Compound & Symmetry & Case & Theory & Remark & Result & experiment \\
\hline
CaPd$_2$Si$_2$ & I4/mmm & - & DFT (PBEsol) & - & crystallographic density D$_x$ 6.014 g/cm3; mean nearest-neighbor separation 2.563 Å; lattice constant a 4.163 Å; lattice parameter c 9.846 Å; mean Ca-site bond distance (CN = 16) 3.200 Å & a = 4.22, c = 9.77 Å \\
rhombohedral NaN$_3$ & - & under an applied pressure of 2.5 GPa & DFT-LDA & - & m$_h$* (harmonic average over directions) 1.953 mₑ & - \\
ordered Sc$_{0.5}$Ga$_{0.5}$YN$_2$ & R$\bar{3}$m & - & AM05 & - & m$_e$* 0.30 mₑ & - \\
ε-TiH$_2$ & - & - & r2SCAN meta-GGA & without LO-TO splitting & highest Γ-point phonon frequency 1412 cm⁻¹ & - \\